Simulation summary

GaAl2As3 (space group Pm)
functional: MN15-L
calculated widest gap near the Fermi level: 1.729 eV
calculated gap between filled and empty levels: 1.729 eV

antiferrodistortive TiSrO3
functional: HSE
calculated widest gap near the Fermi level: 3.432 eV
calculated gap between filled and empty levels: 3.432 eV
experimental value: band gap 3.22 eV (perovskite, single crystal, 8 K, photoluminescence)

CrPO5 (space group Cc), Mo substituting for Cr, 1 in 4
functional: HSEsol
calculated widest gap near the Fermi level: 2.119 eV
calculated gap between filled and empty levels: 2.119 eV
net spin moment of the cell: 4 μB
largest spin moment on one atom: 1.658 μB

Ba2GeSe4 (space group P2_1/m, #11), iron incorporated on the germanium sublattice (FeGe), sublattice concentration 1/4
functional: ωB97X
remark: doubtful
calculated widest gap near the Fermi level: 5.712 eV
calculated gap between filled and empty levels: 5.712 eV